Simulation summary

Calculations on Al$_{2}$Mg$_{2}$Se$_{5}$ [Cc] with r²SCAN+rVV10 yield a net magnetic moment of 0.0 μB per atom. Calculations on Ba$_{2}$BiTe [P6$_{3}$/mmc] with HSE06 yield a calculated band gap of 1.1 eV. With HSE06, we obtain for Ca4TiSn3O12 [P-1] a net magnetic moment of 0.0 μB per atom. With r²SCAN+U, we obtain for strontium lutetium oxide [Fd$\bar{3}$m] a density of 7.51 g/cm³ and an energy above competing phases of 39 meV/atom. With r2SCAN, we obtain for B$_{4}$WY [Pbam] a net magnetic moment of 0.0 μB per atom. With r2SCAN, we obtain for Ta2Co5Ir [P4/mmm] a density of 14.12 g/cm³, an energy above competing phases of 26 meV/atom, a cohesive energy of 6.02 eV/atom and a states at Fermi level of 0.48 per eV per atom. Calculations on lithium nickel dioxide [C2/c] with r2SCAN (remark: the magnetic order is undecided) yield a largest atomic moment of 0.84 μB, a magnetisation of 0.35 T, a size of the spin polarisation at Fermi level of 100 % and a lead of parallel spins over the best other order of 3 meV per magnetic atom. Calculations on FeMn$_{3}$Si$_{6}$ [P2] with r2SCAN yield a density of 5.14 g/cm³, an energy above competing phases of 175 meV/atom, a cohesive energy of 4.35 eV/atom and a states at Fermi level of 0.23 per eV per atom. With HSE06 with spin-orbit coupling, we obtain for silver tetrachloropalladate(II) [C2/m] an excess of the least direct gap over the band gap by HSE06 with spin-orbit coupling of 0.46 eV and a narrowing of HSE06's band gap by spin-orbit coupling of 0.00 eV. With r2SCAN, we obtain for cubic YLiRb$_{2}$F$_{6}$ [Fm$\bar{3}$m] a net magnetic moment of 0.0 μB per atom. With r²SCAN+U, we obtain for AlFeO$_{6}$Sc$_{2}$ [Pmn2$_{1}$] a formation energy of -3.2 eV per atom. Calculations on AgAsBr$_{6}$K$_{2}$ [Fm$\bar{3}$m] with r²SCAN+rVV10 yield a volume of 31 Å³ per atom. Calculations on CsNa5S3 [P4/nmm] with r2SCAN yield a calculated least direct gap of 2.87 eV. Calculations on strontium tantalum oxynitride [P4/mbm] with PBE yield a volume of 13 Å³ per atom. With an optimally tuned hybrid with spin-orbit coupling, we obtain for Cu$_{3}$KS$_{2}$ [C2/m] a calculated band gap of 1.8 eV. When Cu3KS2 (C2/m) is measured, the band gap is 1.46 eV (powder, UV-vis absorption). With r²SCAN+U fit to orders, we obtain for SrAcMnFeO6 [F-43m] (transition: Curie) a mean-field Curie temperature by the fit to orders of 358 K, a Curie-Weiss temperature by the fit to orders of 285 K and a magnon bandwidth by the fit to orders of 133 meV. With PBE, we obtain for BaHgTe [P4/nmm] a volume of 39 Å³ per atom. Calculations on vanadium(II) oxide [Pbcm] with r²SCAN+U yield a formation energy of -1.8 eV per atom. Experimentally, VO (face-centred cubic, Fm-3m) has a formation enthalpy of -431.8 kJ/mol (298 K). Calculations on Sr2Co2O5 [Pnma] (transition: Néel) with r²SCAN+U fit to orders, Monte Carlo yield a Néel temperature by the fit to orders of 487 K. When SrCoO2.5 (Ima2) is measured, the Néel temperature is 537 K (by differential scanning calorimetry, on a polycrystal). Calculations on Cl$_{6}$Cs$_{2}$NiPd [Fm$\bar{3}$m] with r²SCAN+U+rVV10 yield a volume of 24 Å³ per atom. With r2SCAN, we obtain for gold dioxide [P2/m] a shear modulus of 36 GPa and a Young's modulus of 93 GPa. Calculations on HgNpO$_{4}$ [Cmmm] with r2SCAN yield a calculated least direct gap of 1.22 eV. Calculations on K2BaI4 [Cc] with r²SCAN+rVV10 yield a net magnetic moment of 0.0 μB per atom. Calculations on Mg$_{2}$PbRh [F$\bar{4}$3m] with r2SCAN yield a formation energy of -0.2 eV per atom. Calculations on O$_{3}$SnTi [Pnma] with PBE yield a formation energy of -2.2 eV per atom. Calculations on MnAsO4·H2O [C2/c] with r²SCAN+U yield a formation energy of -1.5 eV per atom. Calculations on Ba$_{2}$LaO$_{6}$Ru [R$\bar{3}$] with HSE06 yield a formation energy of -2.5 eV per atom. Calculations on yttrium triiodide [P6$_{3}$/mmc] with HSE06 with spin-orbit coupling yield a band gap with spin-orbit coupling in HSE06 of 2.32 eV, a spin splitting at the valence edge in HSE06 of 0.000 meV, a Rashba coefficient of the valence edge in HSE06 of 0.00 eV Å, a spin splitting at the conduction edge in HSE06 of 0.000 meV, a Rashba coefficient of the conduction edge in HSE06 of 0.00 eV Å and a valley splitting of the valence edge in HSE06 of 0.000 meV. Calculations on LuO$_{7}$RbV$_{2}$ [R3] with r2SCAN yield a formation energy of -2.9 eV per atom. Calculations on F$_{6}$PbV [Fm$\bar{3}$m] with r²SCAN+U (remark: the magnetic order is undecided) yield a largest atomic moment of 0.79 μB, a magnetisation of 0.07 T and a lead of parallel spins over the best other order of 0.0 meV per magnetic atom. With r²SCAN+U, we obtain for CaCrF$_{6}$ [R$\bar{3}$] a calculated least direct gap of 1.25 eV. With HSE06, we obtain for AgPS$_{3}$ [C2/m] a calculated least direct gap of 2.63 eV.